Calculated properties

compound	space group	system	expt.	functional	atomic volume [Å³/atom]
Sr2SiCO6	R32, rhombohedral	under biaxial strain of +3% in the (0001) plane	-	PET-OMat-S (machine-learned potential)	16.1
rock-salt lanthanum monoarsenide	Fm-3m, cubic	+1% [111] uniaxial strain	unstrained LaAs (Fm-3m): volume 28.72 Å³/atom (diffraction)	PET-OMAD-S (machine-learned potential)	28.9
PbSrHf2O6	Pmm2, orthorhombic	-	-	r²SCAN	14.2
Janus SnSSe	-	under biaxial strain of +1.5% in the (0001) plane	-	LDA	23.2
YSc4N5	Immm	+3% biaxial strain in the (001) plane	-	PET-OMat-S (machine-learned potential)	12.8
spinel cadmium indium oxide	Fd-3m, cubic	under biaxial strain of +0.75% in the (001) plane	unstrained CdIn2O4 (Fd-3m): volume 13.75 Å³/atom (diffraction)	PBEsol	13.9
ZnF2	Pbcn	-	ZnF2 (P42/mnm): volume 11.56 Å³/atom (293 K, diffraction)	CHGNet 0.3.0 (machine-learned potential)	12.0
aluminium nitride (AlN)	F-43m, cubic	under biaxial strain of +1% in the (111) plane	unstrained AlN (P63mc): volume 10.43 Å³/atom (diffraction)	PET-OMAD-S (machine-learned potential)	10.7
TaNb2CN2	Immm, orthorhombic	+0.5% [010] uniaxial strain	-	PET-OMAD-S (machine-learned potential)	10.8
molybdenum (Mo)	Im-3m, cubic	-	volume 15.57 Å³/atom (diffraction)	PBEsol	15.3
trinickel tellurate (Ni3TeO6)	R3, rhombohedral	under biaxial strain of -3% in the (0001) plane	unstrained Ni3TeO6 (R3): volume 10.34 Å³/atom (diffraction)	MACE-MPA-0 (machine-learned potential)	10.4
FeMnSSe	R3m, rhombohedral	under biaxial strain of -1.2% in the (10-10) plane	-	PBEsol	14.2
WNbO4	Cmmm, orthorhombic	-	-	PBEsol	11.3
ordered ZrS1.75Se0.25	R3m, rhombohedral	-	-	PBE	24.3
Sr6GaN5	P63/mcm	+2% biaxial strain in the (0001) plane	unstrained Sr6GaN5 (P63/mcm): volume 20.85 Å³/atom (173 K, diffraction)	PBEsol	21.1
defect chalcopyrite CdAl2Te4	I-4, tetragonal	-	-	LDA	30.5
Pb2Si3C4Ge	P3m1, trigonal	under biaxial strain of +0.75% in the (0001) plane	-	rev-vdW-DF2	15.3
GeZrO4	P21/m, monoclinic	+1% [010] uniaxial strain	unstrained GeZrO4 (I41/a): volume 10.41 Å³/atom (diffraction)	PBE	12.1
ordered Zr0.5Ti0.5H	Pm, monoclinic	-	-	PBE	11.6
ScSi2NbTe8	Cm, monoclinic	-2.25% [010] uniaxial strain	-	PBEsol	26.5
rutile TaO2	P42/mnm	-	TaO2 (I41/a): volume 11.31 Å³/atom (diffraction)	PW91	12.0
MnFeSe2	P-3m1, trigonal	-0.8% [0001] uniaxial strain	-	PET-OMat-S (machine-learned potential)	16.1
AgCd2FeTe4	Cm, monoclinic	under biaxial strain of +1% in the (001) plane	-	SevenNet-l3i5 (machine-learned potential)	34.0
ordered Bi2S1.5Te1.5	Immm, orthorhombic	at p = 2 GPa	-	PET-OMat-S (machine-learned potential)	28.5
KLaHf2Se6	P4/mmm, tetragonal	-	-	revPBE	28.8
ordered MgS0.875Se0.125	P3m1, trigonal	+1% [0001] uniaxial strain	-	PET-OMat-S (machine-learned potential)	23.7
ordered GaP0.4As0.6	R3m, rhombohedral	-	-	MACE-MPA-0+D3(BJ) (machine-learned potential)	21.8
ordered W0.5Mo0.5O3	P4/n, tetragonal	under biaxial strain of +1.2% in the (001) plane	-	PET-MAD-S 1.6 (machine-learned potential)	13.9
Ge2Ga2Te5	P-3m1, trigonal	-	-	LDA	25.8
wurtzite gallium mononitride	P63mc, hexagonal	under biaxial strain of +0.75% in the (0001) plane	unstrained GaN (P63mc): volume 11.52 Å³/atom (diffraction)	Tersoff (force field)	11.5
yttrium orthoniobate (YNbO4)	P21, monoclinic	-	YNbO4 (C2/c): volume 12.36 Å³/atom (diffraction)	TPSS	12.2
Sb2GaAs3	I-4m2, tetragonal	-	-	PBE	29.7